| crystal | space group | case | expt. | method | remark | mean atomic volume [A^3/atom] |
|---|---|---|---|---|---|---|
| L21 Co2FeSi | - | [111] axis strained uniaxially by -1.5% | - | PET-OMat-S (machine-learned potential) | - | 11.0 |
| rhombohedral MnIr2In4 | No. 166 | - | - | BEEF-vdW | not the ground state | 19.6 |
| orthorhombic WMo2Pt | No. 38 | - | - | PET-MAD-S 1.6 (machine-learned potential) | - | 15.6 |
| rhombohedral KNaBeGeCl6 | No. 146 | - | - | PBEsol | - | 27.1 |
| Ba2AuN | R-3m | - | - | PBEsol | - | 26.8 |
| C12H8AgN5Se3 | C2 | - | - | rVV10 | - | 13.0 |
| CdH12TeO9 | R3 | - | - | r2SCAN | - | 9.5 |
| monoclinic molybdenum diarsenide (MoAs2) | No. 12 | (001) biaxial strain, ε = +3.6% | unstrained MoAs2 (C2): volume 16.77 Å³/atom (diffraction) | r2SCAN | - | 17.8 |
| rhombohedral Au2Pb5 | No. 166 | at 1.5 GPa | - | r2SCAN | - | 28.4 |
| monoclinic WTi4 | No. 12 | - | - | EAM (force field) | - | 17.5 |
| tetragonal V2MoGe2 | No. 127 | (110) biaxial strain, ε = +2% | - | r2SCAN | - | 14.7 |
| orthorhombic HfRh | No. 51 | - | HfRh (Pm-3m): volume 16.80 Å³/atom (diffraction) | PBEsol | - | 16.9 |